First-principles data

CdSr₂TeO₆ (P2₁/c, No. 14); DFT (r2SCAN); volume per atom: 13.8 Å³ per atom
V2WSi (P42/mmc); DFT (r2SCAN); volume per atom: 13.5 Å³ per atom
MoSiO₅ (Pnma, No. 62); r2SCAN+U+rVV10; volume per atom: 12.8 Å³ per atom
TiZnGa2 (P4/mmm); DFT (r2SCAN); volume per atom: 14.8 Å³ per atom
copper vanadium oxide (CuVO₃) (Pnma, No. 62); r2SCAN+U; volume per atom: 12.7 Å³ per atom
Ca2PbHfSi2O10 (P-1); DFT (r2SCAN); volume per atom: 12.9 Å³ per atom
magnesium molybdenum oxide (MgMo₂O₇) (Pa3̄, No. 205); DFT (r2SCAN); volume per atom: 17.9 Å³ per atom; vs observed: MgMo2O7 (P21/c): volume = 15.68 Å³/atom (diffraction)
gallium sulfide (Ga₂S₃) (I4cm, No. 108); DFT (r2SCAN); volume per atom: 24.4 Å³ per atom; vs observed: Ga2S3 (Cc): volume = 21.34 Å³/atom (294 K, diffraction)
ordered LiSr₁.₅Ca₀.₅YMg₅N₆ (P3m1, No. 156); DFT (r2SCAN); volume per atom: 13.4 Å³ per atom
actinium phosphide (AcP) (Fm3̄m, No. 225); hybrid DFT (HSE06); volume per atom: 31.1 Å³ per atom
nickel bismuth telluride (Ni₂BiTe) (P6̄m2, No. 187); DFT (r2SCAN); volume per atom: 18.7 Å³ per atom
NaTaSe2 (P-6m2); r2SCAN+rVV10; volume per atom: 20.0 Å³ per atom
cubic CdSe (F4̄3m, No. 216); r2SCAN+rVV10; volume per atom: 28.4 Å³ per atom; vs observed: CdSe (P63mc): volume = 28.05 Å³/atom (diffraction)
Ga₆Zn₃Ge₃As₄P₈ (C2, No. 5); DFT (r2SCAN); volume per atom: 20.9 Å³ per atom
zirconium aluminum nitride (Zr₂AlN) (P6₃/mmc, No. 194); DFT (r2SCAN); volume per atom: 16.4 Å³ per atom
MgBr4Cl5 (P1); r2SCAN+rVV10; volume per atom: 26.4 Å³ per atom
Sc₂CuAsS₂ (R3m, No. 160); r2SCAN+rVV10; volume per atom: 18.8 Å³ per atom
LaZr₃₅ intermetallic (P6̄m2, No. 187); DFT-PBEsol; volume per atom: 22.7 Å³ per atom
zirconium tin oxide (Zr₂SnO₅) (P2₁/c, No. 14); r2SCANh; volume per atom: 12.9 Å³ per atom
Na5TlCo2Hf2V6O24 (C2/c); DFT (r2SCAN); volume per atom: 12.7 Å³ per atom
lutetium aluminum carbide (Lu₈Al₄C₉) (P2/m, No. 10); DFT (r2SCAN); volume per atom: 14.5 Å³ per atom
LiB6C (Cmce); DFT (r2SCAN); volume per atom: 6.9 Å³ per atom
Sn₄Cu₅Ni₂Ge₂Sb₂ (P3̄m1, No. 164); DFT (r2SCAN); volume per atom: 18.0 Å³ per atom
iridium aluminum silicide (Ir₁₉Al₁₈Si₂₄) (I4/mmm, No. 139); DFT (r2SCAN); volume per atom: 15.1 Å³ per atom